Simulation summary

| Formula | Space group | System | Theory | Remark | Cell volume per atom [A^3/atom] | experiment |
|---|---|---|---|---|---|---|
| MnTiO3 | R3c, #161 | - | MACE-MPA-0 (machine-learned potential) | - | 11 | MnTiO3 (R-3): volume = 10.89 Å³/atom (diffraction) |
| VS2 | P-3m1, #164 | under biaxial strain of +3.6% in the (0001) plane | PBE+D3(BJ) | - | 17 | - |
| Hf2GeSiO8 | C2/m, #12 | - | SevenNet-0 (machine-learned potential) | - | 11 | - |
| Cd2SO | P4/mmm | - | DFT-PBE | - | 17 | - |
| GaIn2BN4 | Cm | - | PET-OMAD-S (machine-learned potential) | - | 12 | - |
| ZrHfO4 | P2_1, #4 | - | SevenNet-l3i5 (machine-learned potential) | - | 12 | - |
| maslovite (PtBiTe) | - | - | SevenNet-0 (machine-learned potential) | - | 26 | - |
| cubic SrRuO3 | - | - | SevenNet-l3i5 (machine-learned potential) | not the ground state | 13 | SrRuO3 (Pnma): volume = 12.08 Å³/atom (diffraction) |
| Hf4C3N | Pm-3m, #221 | - | MACE-MPA-0 (machine-learned potential) | - | 12 | - |
| GaAlAsBi | I2_12_12_1, #24 | - | MACE-MPA-0 (machine-learned potential) | - | 28 | - |
| Fe2CoNi | R-3m | - | DFT-PBEsol | - | 11 | - |
| BaAl2B2O7 | R32, #155 | - | r2SCAN+rVV10 | - | 15 | - |